Simulation summary

BaGe3 (P63/mmc), compare: mixture by LDA => calculated Kohn–Sham gap in the local-density approximation (LDA) 0.00 eV; vs measured: band gap = 0 eV (a metal, no gap)
Fe$_{2}$RuAl (F$\bar{4}$3m), compare: mixture by LDA => calculated Kohn–Sham gap in the local-density approximation (LDA) 0.00 eV
AlGeO(BO$_{3}$) (Pnma), compare: mixture by LDA => calculated Kohn–Sham gap in the local-density approximation (LDA) 3.42 eV
CaSn$_{3}$ (Pm$\bar{3}$m), compare: mixture by LDA => calculated Kohn–Sham gap in the local-density approximation (LDA) 0.00 eV
ZrV2H3 (R-3m), compare: mixture by LDA => calculated Kohn–Sham gap in the local-density approximation (LDA) 0.00 eV
L21 YPd$_{2}$In, compare: structure by LDA => calculated Kohn–Sham gap in the local-density approximation (LDA) 0.00 eV
CaNiH$_{3}$ (Pm$\bar{3}$m), compare: mixture by LDA => calculated Kohn–Sham gap in the local-density approximation (LDA) 0.00 eV
Cu$_{4}$Zn$_{3}$Ga (Im$\bar{3}$m), compare: elements by LDA => calculated Kohn–Sham gap in the local-density approximation (LDA) 0.00 eV